Calculated properties

Compound, Symmetry, System, Theory, Remark, Result, measured
Nb2Sn2O7, I-42d, -, HSE06 hybrid DFT, -, calculated band gap E_g 1.2 eV, "Nb2Sn2O7 (pyrochlore, Fd-3m): band gap 2.4 eV"
HfRu8Si7, Pm-3m, "(110) surface, slab: large", r2SCAN meta-GGA, -, r²SCAN adsorption energy of C 2.57 eV; r²SCAN adsorption energy of O -0.98 eV; r2SCAN adsorption energy of C relative to that of O 3.55 eV, -
cubic Sn2K2O3, -, -, r2SCAN meta-GGA, -, ρ 4.13 g cm⁻³; energy above the lowest-energy combination of other phases -54 meV atom⁻¹; cohesive energy 3.98 eV/atom, "Sn2K2O3 (rhombohedral, R-3m): density 3.98 g/cm³"
ordered CdIn1.2Al0.8S4, I-4, -, HSE06 hybrid DFT, -, calculated smallest valence-to-conduction band separation at the same k-point 3.06 eV; calculated fundamental gap including spin–orbit effects 3.04 eV, -
SnPb2O4, Pbam, -, HSE06+D3, -, calculated smallest valence-to-conduction band separation at the same k-point 3.17 eV; calculated fundamental gap including spin–orbit effects 3.06 eV; ρ 8.40 g cm⁻³; energy above the lowest-energy combination of other phases -19 meV atom⁻¹, -
NiLa(010) surface, Cmcm, -, r2SCAN meta-GGA, -, r²SCAN adsorption energy of H -0.73 eV, -
olivine-type Al2BeO4(121) surface, -, -, r2SCAN meta-GGA, -, valence band maximum below the vacuum level 7.2 eV, -
Ta5C3N3, Cmcm, -, r2SCAN meta-GGA, -, net magnetization 0.0 μB per atom, -
Sn16Be8Mg7GeP32, P-4, -, r2SCANh, -, ρ 3.74 g cm⁻³; energy above the lowest-energy combination of other phases 65 meV atom⁻¹, -
C53O, R3m, -, HSE06 hybrid DFT, -, calculated band gap E_g 0.7 eV, -
NbZrBa2O6, P-6m2, -, r2SCAN meta-GGA, -, optical dielectric constant calculated with r2SCAN 5.16, -
Li2Pd2Be, R-3m, -, r2SCAN meta-GGA, -, volume per atom 12 Å³/atom, -
LaAl2As3, Cmc21, -, r2SCAN meta-GGA, -, G 20 GPa; elastic modulus (E) 55 GPa, -
Mo2MnC2, Cmcm, -, r2SCAN meta-GGA, -, net magnetization 0.0 μB per atom, -
TaLiO3, P-1, -, r2SCAN meta-GGA, -, volume per atom 12 Å³/atom, "TaLiO3 (R3c): volume 10.57 Å³/atom (293 K, diffraction)"
brownmillerite In2Ba2O5(211) surface, -, -, r2SCAN meta-GGA, -, surface formation energy 1.0 J/m^2, -
W4Mg3Se8Br6, P312, -, G0W0 from r2SCAN (with r2SCAN's spin-orbit coupling added), -, smallest direct bandgap in single-shot GW (G₀W₀) with spin–orbit effects 1.85 eV; calculated G₀W₀+SOC gap difference E_g(direct) − E_g(fundamental) 0.00 eV, -
ordered Na0.5Li0.5ScTe2, R3m, -, r2SCAN+rVV10, -, ΔE_f -1.4 eV/atom, -
Ti2Sc2LiN5, P-1, -, HSE06 hybrid DFT, -, calculated band gap E_g 1.7 eV, -
Sc2OSe2, C2/m, -, r2SCAN meta-GGA, -, bulk modulus K 67 GPa, -
CuBa4Li3P4, P63/mmc, -, r2SCAN+rVV10, -, bulk modulus K 48 GPa, -
Al4Fe12C3, Im-3m, -, r2SCAN meta-GGA, -, G 89 GPa; elastic modulus (E) 224 GPa, -
Bi2In4S9, P21/m, -, "the study of doping limits (r2SCAN+rVV10, against HSE06's band edges)", -, "depth of the n-type pinning level below the bottom of the conduction band 0.30 eV; p-type pinning level E_pin − E_VBM 0.66 eV; higher of the two doping limits, each measured into the gap from its band edge 0.66 eV", -
Al19Co8Li9, P-31m, compare: mixture, DFT-LDA, -, LDA equilibrium volume 12.12 Å³/atom; LDA-calculated formation enthalpy ΔH_f at 0 K -0.413 eV/atom, -
K2Th3As3S2, I4/mmm, -, r2SCAN+rVV10, -, ρ 6.23 g cm⁻³; energy above the lowest-energy combination of other phases 65 meV atom⁻¹; cohesive energy 5.21 eV/atom; D(E_F) 0.41 per eV per atom, -
TaHfSiBO8, I-4m2, -, r2SCAN meta-GGA, -, ρ 7.44 g cm⁻³; energy above the lowest-energy combination of other phases 81 meV atom⁻¹; cohesive energy 7.10 eV/atom, -
PrClF2, P21/m, -, r2SCAN+rVV10, -, G 26 GPa; elastic modulus (E) 67 GPa, -
wollastonite (CaSiO3), P-1, -, r2SCAN meta-GGA, -, volume per atom 13 Å³/atom, volume 13.36 Å³/atom (diffraction)
Nb4GaSe9, P3m1, -, r2SCAN+rVV10, -, net magnetization 0.0 μB per atom, -
Mg4Fe7VS8O32F8, P-1, -, r2SCAN+U, -, ΔE_f -2.1 eV/atom, -
Ga2Zn5Li4SiAs8, P-42m, -, r2SCAN meta-GGA, -, bulk modulus K 64 GPa, -
Zr2Y(10-11) surface, P6/mmm, -, r2SCAN meta-GGA, "on (10−11), C next to Zr, H to Y and Zr", DFT-r2SCAN reaction barrier for CH4 dissociation starting from the free molecule and clean surface 0.31 eV; r2SCAN E_act for CH4_ads dissociation 0.52 eV; r2SCAN transition-state energy for CH4 dissociation 0.31 eV, -